DFT results

BeSiAsP [I212121] was studied in DFT (r2SCAN), where its bulk elastic modulus equals 91 GPa.
Within r2SCAN+rVV10, the lanthanum rhodium germanide LaRhGe2 [Cmcm, #63] is found to have a bulk elastic modulus of 111 GPa.
Within DFT (r2SCAN), Ruddlesden–Popper Ba3Sn2O7 is found to have a bulk elastic modulus of 125 GPa.
Within r2SCAN+U, the manganese fluoride MnF6 [P-1, #2] is found to have a bulk elastic modulus of 12 GPa.
Ti8CN7 [Fm-3m, #225] was studied in DFT (r2SCAN), where its bulk elastic modulus equals 293 GPa.
intermetallic Ti5Sn3 [P63/mcm, #193] was studied in DFT (r2SCAN), where its bulk elastic modulus equals 114 GPa.
Within DFT (r2SCAN), the nickel silicide Ni7Si [Fm-3m, #225] is found to have a bulk elastic modulus of 224 GPa.
Within DFT (r2SCAN), the yttrium gold oxide Y4Au2O [I4/mmm, #139] is found to have a bulk elastic modulus of 91 GPa.
Mn24Al5 [I-43m] was studied in DFT (r2SCAN), where its bulk elastic modulus equals 74 GPa.
the manganese cobalt germanide Mn3CoGe [P213, #198] was studied in DFT (r2SCAN), where its bulk elastic modulus equals 128 GPa.
Within DFT (r2SCAN), ordered Zr0.25Ti0.75 [P63/mmc, #194] is found to have a bulk elastic modulus of 109 GPa.
the barium ruthenium oxide Ba3Ru2O9 [R-3c, #167] was studied in DFT (r2SCAN), where its bulk elastic modulus equals 79 GPa.
Within DFT (r2SCAN), calcium tungsten oxide (CaWO4) [P2/c, #13] is found to have a bulk elastic modulus of 84 GPa. Experiment gives CaWO4 (tetragonal, I41/a) a bulk modulus of 80.54 GPa (293 K, Hill average of measured adiabatic single-crystal elastic constants).
intermetallic Co2Ni5 [C2/m, #12] was studied in DFT (r2SCAN), where its bulk elastic modulus equals 220 GPa.
Within r2SCAN+rVV10, Bi2TeS2 [R3m, #160] is found to have a bulk elastic modulus of 34 GPa.
Within r2SCAN+rVV10, RaSbO2Cl [Cmcm] is found to have a bulk elastic modulus of 49 GPa.
chalcopyrite zinc silicon diarsenide [I-42d, #122] was studied in r2SCAN+rVV10, where its bulk elastic modulus equals 80 GPa.
Within DFT (r2SCAN), Ba3In2O5Cl2 [I4/mmm] is found to have a bulk elastic modulus of 73 GPa.
MnFe3Co4 [Im-3m] was studied in DFT (r2SCAN), where its bulk elastic modulus equals 203 GPa.
Within r2SCAN+rVV10, alpha-tin(II) sulfide [Pnma, #62] is found to have a bulk elastic modulus of 33 GPa. In the lab, it shows a bulk modulus of 38.68 GPa (polycrystal, 97% dense, ultrasonic speeds).
the cadmium manganese sulfide CdMnS2 [P3m1, #156] was studied in DFT (r2SCAN), where its bulk elastic modulus equals 60 GPa.
intermetallic TaRu2 [Pnma, #62] was studied in DFT (r2SCAN), where its bulk elastic modulus equals 280 GPa.
Within r2SCAN+rVV10, ordered In0.5Al0.5Sb [I-42d, #122] is found to have a bulk elastic modulus of 52 GPa.
Within DFT (r2SCAN), CaAlO(BO3) [Ccc2, #37] is found to have a bulk elastic modulus of 94 GPa.
KZn(CO3)F [P-6c2, #188] was studied in r2SCAN+rVV10, where its bulk elastic modulus equals 66 GPa.
NiTeO3 [Pnma] was studied in r2SCAN+U, where its bulk elastic modulus equals 114 GPa.
Within DFT (r2SCAN), the calcium nickel boride CaNi4B [P6/mmm, #191] is found to have a bulk elastic modulus of 151 GPa.
ThCr2Si2-type LaCo2Si2 was studied in DFT (r2SCAN), where its bulk elastic modulus equals 110 GPa.
Within DFT (r2SCAN), NaScSe2 [R-3m] is found to have a bulk elastic modulus of 47 GPa.
Within DFT (r2SCAN), NaLaO2 [I41/amd] is found to have a bulk elastic modulus of 87 GPa.
Within DFT (r2SCAN), CdInAsS [R3m, #160] is found to have a bulk elastic modulus of 58 GPa.
lutetium nickelate (LuNiO3) [Pnma, #62] was studied in DFT (r2SCAN), where its bulk elastic modulus equals 208 GPa.